Computed values

Q: What does r²SCAN give for an interstitial chlorine atom (Cl(i)) in Ti2In2N (R-3m, rhombohedral) (remark: with the framework broken)?
A: The binding energy of a single interstitial Cl atom is -1.18 eV.

Q: What does r²SCAN give for Ca2Os3B5 (C2, monoclinic)?
A: The heat of formation is -0.44 eV per atom.

Task: estimate the r²SCAN result for ZrWTc2 (Fm-3m).
Answer: crystal density 12.10 g/cm^3, decomposition energy (negative if stable) -39 meV/atom, E_coh 6.85 eV per atom and total density of states (TDOS) at E_F 0.28 per eV per atom

Q: What does r²SCAN+rVV10 give for Y3InO6 (Ia-3, cubic)?
A: The net spin moment is 0.00 μB/atom.

Q: What does r²SCAN give for Zr2Pd2Ag (I4/mmm, tetragonal)?
A: The calculated bandgap energy is 0.00 eV.

Task: estimate the r²SCAN result for Sr3ZnNb2O9 (P-3m1).
Answer: optical dielectric constant calculated with r2SCAN 4.47

Task: estimate the HSE06 result for CdP2 (Pna21).
Answer: calculated lowest direct bandgap 2.41 eV, calculated band gap including spin-orbit coupling 2.11 eV, crystal density 4.11 g/cm^3 and decomposition energy (negative if stable) -58 meV/atom
Experimentally, it has a density of 4.18 g/cm³ (α, single crystal, X-ray). Experimentally, CdP2 (P43212) has a band gap of 2.06 eV (single crystal, 300 K). Experimentally, CdP2 (phase not stated) has a band gap of 1.93 eV (approximate).

Q: What does r²SCAN give for a (210)-oriented surface of Ni2NbBO6 (Pnma, orthorhombic)?
A: The surface energy is 1.09 J m-2.

Q: What does optB86b-vdW give for Cs2AgBiCl6 double perovskite (Fm-3m)?
A: The crystal density is 4.25 g/cm^3 and the decomposition energy (negative if stable) is -12 meV/atom.

Task: estimate the r²SCAN+rVV10 result for Ca2Pd4Al3 (Cmce, orthorhombic).
Answer: atomic volume 17.8 Å3/atom

Task: estimate the r²SCAN result for CrFeCo4Al2 (R-3m).
Answer: site magnetic moment (max.) 2.91 μB, magnetisation μ_0M 1.03 T, spin polarization ratio at the Fermi energy (absolute value) 70 % and min(E_non-FM) − E_FM 76 meV per magnetic atom

Q: What does r²SCAN give for a (10-1)-oriented surface of NaAlSi3O8 (P-1, triclinic)?
A: The surface energy is 1.33 J m-2.

Task: estimate the r²SCAN+rVV10 result for BaYCuTe3 (Cmcm, orthorhombic).
Answer: atomic volume 30.9 Å3/atom
When it is measured, the volume is 30.44 Å³/atom (diffraction).

Task: estimate the r²SCAN (on a learned potential's structures, which DFT didn't relax again where its forces were small, with any size correction from that potential's own relaxations) result for Ni2Mo3O8 (P6_3mc, hexagonal) (ion: Cu, by: interstitial, directions: 1).
Answer: lowest energy barrier for long-range migration of interstitial Cu 0.854 eV

Q: What does r²SCAN+rVV10 give for a (10-2)-oriented surface of SrGa(HAsO4)(AsO4)·2H2O (P2_1, monoclinic) (alternative termination)?
A: The surface energy is 0.62 J m-2.

Task: estimate the r²SCAN result for a (0001)-oriented surface of Tb2Ag2Zn15 (R-3m, rhombohedral) (remark: on the TbZn3 side of (0001), C next to Tb, H to Tb and Zn).
Answer: kinetic barrier to dissociation of surface-bound CH4 with the r2SCAN meta-GGA 1.31 eV, dissociative adsorption barrier of gas-phase CH4 (r2SCAN) 1.077 eV and r2SCAN saddle-point energy for CH4 dissociation 1.08 eV